{"compound": "In2ScAl5N8", "space_group": "Cm", "method": "PET-OMAD-S (machine-learned potential)", "remark": "without LO-TO splitting", "ω_max(Γ) [cm^-1]": 782}
{"compound": "SnMo₃S₂Te₆", "space_group": "P3m1", "method": "MS-PBEl", "average DOS within approximately ±0.4 eV of the Fermi level [states/eV per atom]": 0.248}
{"compound": "PtNi₂Ga intermetallic", "space_group": "I4̄m2", "system": "at p = 2.5 GPa", "method": "MS1", "computed energy band gap [eV]": 0.0}
{"compound": "WAu₇ intermetallic", "space_group": "Fm3̄m", "method": "DFT (r2SCAN)", "E_form [eV/atom]": 0.4}
{"compound": "CsY₂F₇ (cesium yttrium fluoride)", "space_group": "Cmmm", "method": "SevenNet-l3i5 (machine-learned potential)", "volume per atom [Å³/atom]": 18}
{"compound": "CoCu₅ intermetallic", "space_group": "C2/m", "method": "PBEsol+DMFT", "computed energy band gap [eV]": 0.0}
{"compound": "MnNi₅Ga₄ intermetallic", "space_group": "P4/mmm", "system": "lattice fixed to that of MnNi₅Al₄", "method": "PBEsol+DMFT", "long-time d-shell moment in the paramagnet (maximum over sites) [μ_B]": 3.513, "largest unscreened (instantaneous) d-shell local moment [μ_B]": 3.671}
{"compound": "N", "space_group": "Cmcm", "system": "at p = 1.5 GPa", "method": "rev-vdW-DF2", "volume per atom [Å³/atom]": 17}
{"compound": "HfTiVS₆ (hafnium titanium vanadium sulfide)", "space_group": "P312", "method": "vdW-DF-C09", "volume per atom [Å³/atom]": 19}
{"compound": "Ta₃W₂Mo₃ intermetallic", "space_group": "Pmmm", "method": "DFT-PBEsol", "volume per atom [Å³/atom]": 16}
{"compound": "Pt₂In₃ intermetallic", "space_group": "P3̄m1", "system": "-4.5% [0001] uniaxial strain, lateral dimensions fixed", "method": "hybrid DFT (HSE06)", "average DOS within approximately ±0.2 eV of the Fermi level [states/eV per atom]": 0.181}
{"compound": "Sc₄PSeS₂", "space_group": "P2/m", "method": "DFT (r2SCAN)", "unit-cell edge length a [Å]": 6.477, "length of lattice vector b [Å]": 3.742, "cell parameter along the c axis [Å]": 6.553, "D_calc [g/cc]": 3.921, "average nearest-neighbor distance [Å]": 2.616, "conventional unit-cell parameter β [deg]": 109.3}
{"compound": "Ag₃Zn intermetallic", "space_group": "Fm3̄m", "method": "PET-OMAD-S (machine-learned potential)", "volume per atom [Å³/atom]": 16}
{"compound": "HfZr₂Ag intermetallic", "space_group": "P4/mmm", "system": "+2% (110) biaxial strain", "method": "HSE12", "computed energy band gap [eV]": 0.0}
{"compound": "Na₂O (sodium oxide)", "space_group": "Fd3̄m", "method": "DFT-PBEsol", "volume per atom [Å³/atom]": 41, "experiment": "Na2O (Fm-3m): volume 14.25 Å³/atom (diffraction)"}
{"compound": "Al₈PAs₅Sb₂", "space_group": "R3m", "method": "PET-OMat-S (machine-learned potential)", "volume per atom [Å³/atom]": 25}
{"compound": "C₁₀H₁₀Cl₂HgN₆O₂", "space_group": "P1̄", "system": "at p = 4.5 GPa", "method": "r²SCAN+D3(BJ)", "unit-cell edge length a [Å]": 3.514, "length of lattice vector b [Å]": 6.030, "cell parameter along the c axis [Å]": 14.09, "D_calc [g/cc]": 3.011, "average nearest-neighbor distance [Å]": 1.268, "minimum distance from H to its nearest neighbors [Å]": 1.012, "experiment": "C10H10Cl2HgN6O2 (P-1): a = 3.845, b = 6.417, c = 14.854 Å (single crystal, 298 K, single-crystal X-ray diffraction, on the paper's own axes)"}
{"compound": "Ru₅Sn₂Si (ruthenium tin silicide)", "space_group": "I4/mmm", "method": "DFT-PBEsol", "remark": "doubtful", "ν_VRH": 0.394, "longitudinal sound velocity vl (polycrystalline) [km/s]": 5.151, "transverse acoustic velocity vT in polycrystalline form [km/s]": 2.158, "elastic-constant Debye temperature TD [K]": 296.1}
{"compound": "ZrTa2Fe3", "space_group": "P4/mmm", "system": "spins alternating (100) planes", "method": "BEEF-vdW", "net spin moment [μ_B/atom]": 0.0}
{"compound": "HfTa₃Si₂Ge₂", "space_group": "Pm", "method": "PET-MAD-S 1.6 (machine-learned potential)", "minimum optical phonon frequency ω_min at the Γ point (imaginary modes negative) [cm^-1]": 93.31}
{"compound": "Cd₂HgS₂Te", "space_group": "Cm", "method": "DFT (r2SCAN)", "K0 [GPa]": 52}
{"compound": "ScHfTi₅Nb intermetallic", "space_group": "Amm2", "method": "DFT (r2SCAN)", "average DOS within approximately ±0.2 eV of the Fermi level [states/eV per atom]": 0.987}
{"compound": "PtNi₃Si₂ (platinum nickel silicide)", "space_group": "P6̄m2", "system": "at p = 3 GPa", "method": "SCAN", "computed energy band gap [eV]": 0.0}
{"compound": "Cu₂ZnGaTe₄ (copper zinc gallium telluride)", "space_group": "I4̄", "system": "+1% uniaxial strain parallel to [100]", "method": "r²SCAN+SOC", "average DOS within approximately ±0.2 eV of the Fermi level [states/eV per atom]": 0.439}
{"compound": "UNi2Ge2", "space_group": "I4/mmm", "method": "MACE-MPA-0 (machine-learned potential)", "E_form [eV/atom]": -0.4}
{"compound": "PuSe₂ (plutonium selenide)", "space_group": "P4/nmm", "method": "HISS", "net spin moment [μ_B/atom]": 1.6}
{"compound": "CdSc2SiO6", "space_group": "R3", "method": "MACE-MPA-0 (machine-learned potential)", "modulus of rigidity (Hill average) [GPa]": 74.64, "modulus of elasticity (Hill average) [GPa]": 193.7, "C11 [GPa]": 302.5, "C12 [GPa]": 136.2, "C13 [GPa]": 85.23, "C33 [GPa]": 241.0}
{"compound": "Bi₂O₃ (bismuth oxide)", "space_group": "P4̄2₁c", "method": "MS2", "remark": "doubtful", "directionally averaged hole effective mass (harmonic mean) [mₑ]": 2.521}
{"compound": "NS2", "space_group": "P42nm", "method": "rev-vdW-DF2", "computed energy band gap [eV]": 1.2}
{"compound": "Pt₄CoAl₅ intermetallic", "space_group": "P4/mmm", "system": "under +3% shear between [001] and [100]", "method": "DFT (LDA)", "remark": "doubtful: the run may have ended in a false, metastable or unconverged electronic or spin state", "spin polarization ratio near the Fermi energy [%]": -4.96, "maximum atom-resolved spin moment [μ_B]": 0.369}
{"compound": "ScIn₃AlN₅ (scandium indium aluminum nitride)", "space_group": "Imm2", "system": "(001) biaxial strain, ε∥ = +3%, ε⊥ = 0", "method": "hybrid DFT (HSE06)", "computed energy band gap [eV]": 1.4}
{"compound": "Ta₂P (tantalum phosphide)", "space_group": "Pnma", "method": "PET-OMat-S (machine-learned potential)", "E_form [eV/atom]": -0.7}